{"compound": "ZnSiN2", "space_group": "Ima2", "method": "revPBE+D3(BJ)", "remark": "doubtful: it includes the strain energy of another functional's geometry", "heat of formation [eV atom⁻¹]": -0.4}
{"compound": "CoNiSi2", "space_group": "P4/mmm", "method": "DFT (LDA)", "mean density of states in a window of roughly ±0.2 eV centred on EF [states/eV per atom]": 0.496}
{"compound": "YAgSTe", "space_group": "Pmm2", "system": "-2% biaxial strain in the (001) plane", "method": "GLLB-SC", "electron effective mass [m0]": 0.42}
{"compound": "Cr3FeO6", "space_group": "Cmc21, #36", "method": "DFT-r2SCAN", "total magnetic moment per atom [μB per atom]": 0.2}
{"compound": "ZrTiO4", "space_group": "Pmma, #51", "system": "uniaxial strain ∥ [010]: -1.5%", "method": "DFT-PBEsol", "electron effective mass [m0]": 0.72}
{"compound": "cubic ZrO2", "space_group": "Fm-3m", "system": "at 10 GPa", "method": "HSE06@PBE", "calculated direct band gap [eV]": 5.759, "lab value": "ZrO2 (monoclinic, P21/c) at ambient pressure: smallest direct gap = 5.3 eV (electron energy loss spectroscopy)"}
{"compound": "Ge3Si5", "space_group": "Cm, #8", "system": "uniaxial strain ∥ [100]: +1.5%", "method": "PET-OMat-S (machine-learned potential)", "elastic strain energy [meV atom⁻¹]": 2.271, "uniaxial stress σ (positive in tension) [GPa]": 2.217}
{"compound": "YSc4N5", "space_group": "I4/m", "method": "PET-OMat-S (machine-learned potential)", "lowest optical phonon frequency at Γ (imaginary shown as negative) [cm⁻¹]": 188.0}
{"compound": "NaTiNBr", "space_group": "R3m, #160", "system": "under biaxial strain of -1.5% in the (0001) plane", "method": "optB86b-vdW", "mean atomic volume [Å³/atom]": 16}
{"compound": "GeSi3", "space_group": "P3m1", "method": "MACE-MPA-0 (machine-learned potential)", "mean atomic volume [Å³/atom]": 21}
{"compound": "LaYO3", "space_group": "P3m1, #156", "system": "uniaxial strain ∥ [11-20]: +2%", "method": "HSE06@PBE", "calculated band gap Eg [eV]": 5.9}
{"compound": "SrLaGaO4", "space_group": "I4mm", "method": "vdW-DF-cx", "calculated band gap Eg [eV]": 3.4}